First-principles data

SnHfS₄ (P3m1) by PBE+D3(BJ) -> cell length a 3.635 Å, unit-cell parameter c 11.67 Å, D_calc 5.289 g/cm3, average nearest-neighbor distance 2.560 Å, smallest first-neighbour distance of hafnium 2.547 Å, longest Hf bond length in the first coordination shell 2.548 Å
FeMoB₈ (C2/m) by PBE -> cell length a 7.360 Å, unit cell dimension b 3.006 Å, unit-cell parameter c 7.277 Å, D_calc 4.968 g/cm3, average nearest-neighbor distance 1.808 Å, cell angle beta (conventional cell) 98.44 degrees
Mn4O3S3 (R32), +3% biaxial strain in the (0001) plane by PBE -> cell length a 5.660 Å, unit-cell parameter c 14.81 Å, D_calc 4.411 g/cm3, average nearest-neighbor distance 2.122 Å, smallest first-neighbour distance of manganese 2.019 Å, longest Mn bond length in the first coordination shell 2.266 Å
ZnMnTe₃O₈ (C2) by PBE+U -> cell length a 13.01 Å, unit cell dimension b 5.394 Å, unit-cell parameter c 12.01 Å, cell angle beta (conventional cell) 98.80 degrees
SnTi₃S₈, sheet by PBEsol -> cell length a 6.904 Å, average nearest-neighbor distance 2.434 Å, thickness d from the bottommost to the topmost atom 2.886 Å
Sn₂GePb₅ (P3m1), uniaxial strain ε = +0.75% along [0001] by PBEsol -> cell length a 4.694 Å, unit-cell parameter c 31.18 Å, D_calc 7.514 g/cm3, average nearest-neighbor distance 2.850 Å, smallest first-neighbour distance of germanium 2.753 Å, longest Ge bond length in the first coordination shell 2.818 Å
MnCdSe₂ (C2/m), biaxially strained by +1% in the (010) plane by PBEsol -> cell length a 14.51 Å, unit cell dimension b 3.829 Å, unit-cell parameter c 6.831 Å, D_calc 6.447 g/cm3, average nearest-neighbor distance 2.710 Å, smallest first-neighbour distance of selenium 2.671 Å
Ta₂NiO₆ (P-1) by PBEsol -> cell length a 4.979 Å, unit cell dimension b 7.382 Å, unit-cell parameter c 9.168 Å, D_calc 7.841 g/cm3, average nearest-neighbor distance 1.848 Å, smallest first-neighbour distance of tantalum 1.772 Å
SiO₂ (C2) by PBEsol -> cell length a 7.656 Å, unit cell dimension b 12.04 Å, unit-cell parameter c 4.951 Å, D_calc 1.913 g/cm3, average nearest-neighbor distance 1.631 Å, cell angle beta (conventional cell) 113.9 degrees; vs lab value: SiO2 (phase not stated): density 2.65 g/cm³ (crystalline)
BiZrBaNaO₆ (P4/nmm) by r2SCAN -> cell length a 5.887 Å, unit-cell parameter c 8.364 Å, D_calc 6.376 g/cm3, average nearest-neighbor distance 2.238 Å, smallest first-neighbour distance of oxygen 2.011 Å, longest O bond length in the first coordination shell 2.169 Å
Pb3Sn2ZnS6 (P4mm) by r2SCAN -> cell length a 4.137 Å, unit-cell parameter c 17.50 Å, D_calc 6.193 g/cm3, average nearest-neighbor distance 2.638 Å, smallest first-neighbour distance of tin 2.694 Å, longest Sn bond length in the first coordination shell 2.926 Å
WNbSe₂Te₂ (P3m1), biaxially strained by +1.5% in the (0001) plane by rev-vdW-DF2 -> cell length a 3.536 Å, unit-cell parameter c 13.42 Å, D_calc 7.884 g/cm3, average nearest-neighbor distance 2.653 Å, smallest first-neighbour distance of tungsten 2.584 Å, longest W bond length in the first coordination shell 2.748 Å
NbTaLiNaO₆ (R3) by PBEsol -> cell length a 5.344 Å, unit-cell parameter c 13.76 Å, D_calc 5.851 g/cm3, average nearest-neighbor distance 1.973 Å
NiCo₃Si₄ (R3) by PBEsol -> cell length a 6.211 Å, unit-cell parameter c 7.644 Å, D_calc 6.786 g/cm3, average nearest-neighbor distance 2.304 Å
orthorhombic MgGeN₂, biaxially strained by -3% in the (001) plane by LDA -> cell length a 5.296 Å, unit cell dimension b 6.368 Å, unit-cell parameter c 5.234 Å, D_calc 4.702 g/cm3, average nearest-neighbor distance 1.875 Å, smallest first-neighbour distance of nitrogen 1.827 Å; vs lab value: MgGeN2 (wurtzite-derived orthorhombic, Pna21): a = 5.494, b = 6.611, c = 5.166 Å (powder, on the paper's own axes); unstrained MgGeN2 (Pna21): density 4.41 g/cm³ (X-ray density, X-ray powder diffraction)
Sn₄Ge₃Si₅ (Cm), biaxially strained by +3% in the (100) plane by PBEsol -> cell length a 9.913 Å, unit cell dimension b 4.259 Å, unit-cell parameter c 16.51 Å, D_calc 4.201 g/cm3, average nearest-neighbor distance 2.499 Å, smallest first-neighbour distance of germanium 2.431 Å
pyrophanite (TiMnO₃) by PBEsol -> cell length a 5.078 Å, unit-cell parameter c 14.09 Å, D_calc 4.775 g/cm3, average nearest-neighbor distance 1.921 Å, smallest first-neighbour distance of titanium 1.887 Å, longest Ti bond length in the first coordination shell 2.084 Å; vs lab value: a = 5.155, c = 14.18 Å (pyrophanite, ilmenite type, 298 K, X-ray diffraction), density 4.55 g/cm³
Ge₃Si₃N₈ (C2), uniaxial strain ε = -1.2% along [001] by LDA -> cell length a 9.281 Å, unit cell dimension b 6.628 Å, unit-cell parameter c 6.465 Å, D_calc 4.807 g/cm3, average nearest-neighbor distance 1.752 Å, smallest first-neighbour distance of silicon 1.722 Å
Co₂Ge (Pnma) by PBEsol -> cell length a 4.960 Å, unit cell dimension b 3.779 Å, unit-cell parameter c 7.148 Å, D_calc 9.443 g/cm3, average nearest-neighbor distance 2.348 Å, smallest first-neighbour distance of cobalt 2.331 Å; vs lab value: a = 5.02, b = 3.82, c = 7.26 Å (orthorhombic Co2Si-type, XRD, on the paper's own axes); Co2Ge (hexagonal, P63/mmc): density 8.91 g/cm³
BiAlO3 (R3m) by PBE -> cell length a 5.421 Å, unit-cell parameter c 6.803 Å, D_calc 8.171 g/cm3, average nearest-neighbor distance 1.958 Å, smallest first-neighbour distance of aluminum 1.878 Å, longest Al bond length in the first coordination shell 2.002 Å; vs lab value: BiAlO3 (perovskite, R3c): density 8.201 g/cm³ (from unit-cell volume)
GeBiSbTe4, sheet, -1.5% uniaxial strain along a shortest lattice vector by PBEsol -> cell length a 4.164 Å, unit cell dimension b 7.360 Å, average nearest-neighbor distance 2.947 Å, thickness d from the bottommost to the topmost atom 11.10 Å, smallest first-neighbour distance of tellurium 2.790 Å, longest Te bond length in the first coordination shell 3.216 Å
Cd₅S₃SeTe (Imm2), 2 GPa by PBE -> cell length a 4.288 Å, unit cell dimension b 4.288 Å, unit-cell parameter c 30.02 Å, D_calc 5.203 g/cm3, average nearest-neighbor distance 2.589 Å, smallest first-neighbour distance of sulfur 2.554 Å
Ti₃HfSi₂Ge₂ (Pm) by PBE -> cell length a 5.147 Å, unit cell dimension b 3.735 Å, unit-cell parameter c 6.729 Å, D_calc 6.721 g/cm3, average nearest-neighbor distance 2.562 Å, cell angle beta (conventional cell) 90.36 degrees
Cr2OSI2 (Pmm2) by r2SCAN+rVV10 -> cell length a 3.557 Å, unit cell dimension b 4.418 Å, unit-cell parameter c 8.858 Å, D_calc 4.842 g/cm3, average nearest-neighbor distance 2.366 Å
AgCu2Sn (Pmmn) by PBEsol -> cell length a 4.417 Å, unit cell dimension b 5.802 Å, unit-cell parameter c 4.780 Å, D_calc 9.587 g/cm3, average nearest-neighbor distance 2.699 Å
Sn₄Cu₂AuCo (P3m1) by PBE -> cell length a 4.131 Å, unit-cell parameter c 10.64 Å, D_calc 9.063 g/cm3, average nearest-neighbor distance 2.630 Å
ScGe2SbTe5 (P3m1), +0.5% biaxial strain in the (0001) plane by rev-vdW-DF2 -> cell length a 4.235 Å, unit-cell parameter c 16.99 Å, D_calc 5.976 g/cm3, average nearest-neighbor distance 2.937 Å, smallest first-neighbour distance of scandium 2.891 Å, longest Sc bond length in the first coordination shell 3.021 Å
cubic TiBaO₃ (Pm-3m) by PBEsol -> cell length a 3.972 Å, D_calc 6.179 g/cm3, average nearest-neighbor distance 2.151 Å, smallest first-neighbour distance of barium 2.809 Å, longest Ba bond length in the first coordination shell 2.809 Å; vs lab value: a = 4.012 Å (perovskite), density 6.02 g/cm³ (cubic)
Zn₅S₂SeTe₂ (Imm2) by PBE -> cell length a 4.115 Å, unit cell dimension b 4.116 Å, unit-cell parameter c 28.77 Å, D_calc 4.942 g/cm3, average nearest-neighbor distance 2.492 Å
KFeSe2 (C2/c) by PBEsol -> cell length a 7.116 Å, unit cell dimension b 11.52 Å, unit-cell parameter c 5.422 Å, D_calc 4.097 g/cm3, average nearest-neighbor distance 2.565 Å, cell angle beta (conventional cell) 112.7 degrees
AlGaAs₂ (Cm), uniaxial strain ε = -0.8% along [100] by PBEsol -> cell length a 13.23 Å, unit cell dimension b 4.028 Å, unit-cell parameter c 6.976 Å, D_calc 4.470 g/cm3, average nearest-neighbor distance 2.453 Å, smallest first-neighbour distance of aluminum 2.449 Å
InAlN2 (R3m), at 1.5 GPa by PBEsol -> cell length a 3.290 Å, unit-cell parameter c 16.35 Å, D_calc 5.518 g/cm3, average nearest-neighbor distance 1.946 Å